{"formula": "rocksalt AgF", "case": "-2.4% [001] uniaxial strain", "xc": "optB88-vdW", "remark": "doubtful; without LO-TO splitting", "highest zone-center phonon frequency [cm-1]": 211, "experimental value": "unstrained AgF (NaCl structure, Fm-3m): zone-centre TO phonon = 5.1 THz, or 170 cm⁻¹"}
{"formula": "LiBiSn₂O₆", "sg": "R3", "xc": "PBEsol", "mean electron effective mass [m_e]": 0.96}
{"formula": "WMoS₃Se", "sg": "P3m1", "xc": "PET-OMAD-S+D3(BJ) (machine-learned potential)", "volume [Å³/atom]": 16.9}
{"formula": "LiOH", "sg": "P4/nmm", "xc": "LDA", "volume [Å³/atom]": 8.0, "experimental value": "volume = 9.08 Å³/atom (diffraction)"}
{"formula": "SnSiO₄", "sg": "P2₁", "xc": "PBE", "volume [Å³/atom]": 18.7}
{"formula": "Be₁₂Ta", "sg": "I4/mmm", "xc": "WC", "density of states within about 0.4 eV of the Fermi level [states/eV per atom]": 0.184}
{"formula": "Ga4PAs3", "sg": "Amm2", "xc": "r²SCAN+rVV10", "volume [Å³/atom]": 21.9}
{"formula": "InB₂As₃", "sg": "P-3m1", "xc": "PBE+D3(BJ)", "density of states within about 0.4 eV of the Fermi level [states/eV per atom]": 0.363}
{"formula": "ZrN", "sg": "P63/mmc", "xc": "PBE", "lowest optical phonon at the zone centre (negative if imaginary) [cm⁻¹]": 169.5}
{"formula": "ScTaFe4", "sg": "P-6m2", "case": "no spin", "xc": "PBE", "remark": "doubtful: it includes the strain energy of another functional's geometry", "energy relative to the ferromagnetic start [meV per Fe atom]": 102.3}
{"formula": "AgHgSbS3", "sg": "Cc", "xc": "PET-OMAD-S (machine-learned potential)", "lowest optical phonon at the zone centre (negative if imaginary) [cm⁻¹]": 20.77}
{"formula": "vacancy-ordered double perovskite Cs2SnCl6", "sg": "Fm-3m", "case": "+2% biaxial strain in the (001) plane", "xc": "PBEsol", "energy relative to the unstrained cell [meV/atom]": 1.385, "mean in-plane stress, positive in tension [GPa]": 0.339}